Computed values

At the HSE06 level, Lu₂BiO₃F₃ [Cm] shows a volume of 13.6 Å³ per atom.
At the r²SCAN+rVV10 level, LiMnAs [P4/nmm] shows a largest atomic moment of 3.76 μB, a magnetisation of 0.00 T and a lead of parallel spins over the best other order of -494 meV per magnetic atom. When LiMnAs (P4/nmm) is measured, the ordered moment is 3.72 μB (for Mn, at 1.6 K, by neutron diffraction, on a powder).
According to r²SCAN+rVV10, KTlPb₂S₃ [P2₁/m] has a net magnetic moment of 0.00 μB per atom.
According to r²SCAN, Li₂MnOSe [P4₂/mmc] has a volume of 13.1 Å³ per atom.
At the r²SCAN+U level, NiCoF6 [P-1] shows a volume of 11.3 Å³ per atom.
According to r²SCAN, LiTi₂Cu₄In [R3̄m] has a shear modulus of 46 GPa and a Young's modulus of 122 GPa.
At the r²SCAN+U level, SrCa₃MnO₅ [P2₁/m] shows a formation energy of -2.93 eV per atom.
According to r²SCAN, RbY2AsS2 [P-3m1] has a volume of 26.6 Å³ per atom.
According to r²SCAN, CuTaS3 [Pnma] (no spin) has a shear modulus of 28 GPa and a Young's modulus of 71 GPa.
At the r²SCAN+rVV10 level, ordered BaPTe₀.₅S₂.₅ [P1̄] shows a net magnetic moment of 0.00 μB per atom.
At the r²SCAN level, RbAcTi2O6 [C2221] shows a volume of 13.3 Å³ per atom.
At the HSE06 level, LiLaTe₂ [R3̄m] shows a calculated least direct gap of 2.68 eV.
At the r²SCAN level, EuIr3P [P4/nmm] shows a bulk modulus of 203 GPa.
At the r²SCAN+U level, Sr₂PbFeO₆ [I4/m] shows a net magnetic moment of 0.00 μB per atom.
At the r²SCAN linear response level, CsCoFeO₄ [I4̄] (transition: Curie) shows a Curie-Weiss temperature by linear response of -2230 K and a magnon bandwidth by linear response of 305 meV.
At the r²SCAN level, KInSn₂ [I4̄2d] shows a formation energy of -0.26 eV per atom.